DFT results

AuKRbAs in Ama2, No. 40 by TASK → hole mass (harmonic mean over directions) 2.261 m_e
Ti3InN in Pm-3m by MACE-MPA-0 (machine-learned potential) (remark: without LO-TO splitting) → top optical phonon 367 cm⁻¹
hexagonal LiO in P63/mmc, -1.5% uniaxial strain along [11-20], other dimensions held by DFT-HSE06 → theoretical smallest direct gap 4.208 eV [measured: unstrained LiO (P63/mmc): optical gap = 3.0 eV (powder, 295 K, UV/Vis diffuse reflectance)]
CdNaCs2F6 in Fm-3m, No. 225, +1.2% biaxial strain in the (001) plane by DFT-r2SCAN → density 4.755 g/cm³, mean distance to the nearest neighbour 2.365 Å, shortest distance from Cs to its first shell of neighbours 3.159 Å, longest distance from Cs to its first shell of neighbours 3.191 Å, strain normal to the (001) plane -0.889 %
Heusler ZrPd2Al in Fm-3m by SCAN → volume 16.3 Å³ per atom
ZnN6 in P2_1/c, No. 14, +1% biaxial strain in the (001) plane by r²SCAN+D3(BJ)-ATM → theoretical band gap 3.88 eV
BiAsTe3 in Cm, No. 8 by DFT (LDA) → lowest optical phonon at the zone centre (negative if imaginary) 36.42 cm⁻¹
Sc3AgGa2 in P4/mmm by r²SCAN+D3(BJ) → volume 18.7 Å³ per atom
BaAg2TiF8 in P2/m, at 8 GPa by DFT (LDA) → volume 12.7 Å³ per atom
rhombohedral Al4C3 in R-3m, No. 166 by DFT-HSE06 → lowest optical phonon at the zone centre (negative if imaginary) 177.8 cm⁻¹
AlSr2O3H in I4mm, No. 107 by DFT (LDA) → volume 12.4 Å³ per atom
SnHfS2Te2 in P3m1, No. 156, +1% uniaxial strain along [11-20] by rVV10 (remark: without LO-TO splitting) → top optical phonon 274 cm⁻¹
KCsO2Cl in Cm, No. 8, on the lattice of CsRbO2Cl by SevenNet-0 (machine-learned potential) (remark: without LO-TO splitting) → top optical phonon 1096 cm⁻¹
Zn2IrMg in P4/mmm, No. 123 by DFT-r2SCAN → resistivity times mean free path, ρλ (in the basal plane) 8.806 10⁻¹⁶ Ω m², resistivity times mean free path, ρλ (along c) 8.042 10⁻¹⁶ Ω m²
Zr2N2Te in P6_3/mmc, No. 194 by DFT-PBEsol → bulk modulus 143 GPa
TiSnPtS6 in R3 by PET-MAD-S 1.6+D3(BJ) (machine-learned potential) → volume 20.5 Å³ per atom
HfPd2 in Fddd by DFT-HSE06 → density of states within about 0.2 eV of the Fermi level 0.169 states/eV per atom
NbPbO3 in Pm-3m, No. 221, on the lattice of BaNbO3 by r²SCAN-L → density of states within about 0.2 eV of the Fermi level 0.421 states/eV per atom
ordered Mg0.4Cd0.2Zn0.4O in R-3m, No. 166, +0.75% uniaxial strain along [1-100] by PET-MAD-S 1.6 (machine-learned potential) → energy relative to the unstrained cell 0.399 meV/atom, uniaxial stress, positive in tension 1.629 GPa
PbSn2Au3 in R32, No. 155 by N12 → energy of formation -0.09 eV per atom
SiO2 in P6322, +2.25% shear strain between [11-20] and [1-100] by GW (G₀W₀@HSE06) → theoretical band gap 9.22 eV [measured: unstrained SiO2 (phase not stated): band gap = 9.0 eV (300 K)]
tetragonal Fe2B, at 8 GPa by DFT (LDA) (remark: doubtful) → volume 8.0 Å³ per atom [measured: Fe2B (I4/mcm) at ambient pressure: volume = 9.24 Å³/atom (diffraction)]
LaMg3 in Pm-3m, No. 221 by HSEsol → density of states within about 0.2 eV of the Fermi level 0.964 states/eV per atom, mean Fermi velocity 3.723 10⁵ m/s
RhIrMoW in Pmmm, No. 47 by DFT-r2SCAN → volume 14.7 Å³ per atom
ordered Al0.5Ga0.5Te in Cm, No. 8 by HSE06+D3(BJ) → theoretical band gap 2.00 eV
Au2Ni4In2BC in I4/mmm by optB86b-vdW → theoretical band gap 0.00 eV
Al2InAs3 in P3m1, No. 156 by SCAN0 → theoretical smallest direct gap 2.458 eV
Pb3Sn2Se2Te3 in R3m, No. 160, -0.8% uniaxial strain along [1-100] by DFT-r2SCAN → lowest optical phonon at the zone centre (negative if imaginary) -31.13 cm⁻¹
AlPd2Pt in P4/mmm, No. 123 by DFT-HSE06 → theoretical band gap 0.00 eV
Cu2ZnBr4 in I-42m by GFN1-xTB (tight binding) → elastic constant C33 29.97 GPa, elastic constant C44 10.91 GPa, Poisson's ratio (Hill average) 0.313, longitudinal speed of sound in a polycrystal 2.557 km/s, transverse speed of sound in a polycrystal 1.335 km/s, elastic Debye temperature 147.7 K
GaRu2Sc3 in P4/mmm, No. 123 by DFT-PBEsol → resistivity times mean free path, ρλ (in the basal plane) 9.181 10⁻¹⁶ Ω m², resistivity times mean free path, ρλ (along c) 14.69 10⁻¹⁶ Ω m², Poisson's ratio (Hill average) 0.290, longitudinal speed of sound in a polycrystal 5.525 km/s, transverse speed of sound in a polycrystal 3.005 km/s, elastic Debye temperature 390.4 K
HgCdCaF6 in Imm2, No. 44 by DFT-r2SCAN (remark: doubtful) → hole mass (harmonic mean over directions) 3.295 m_e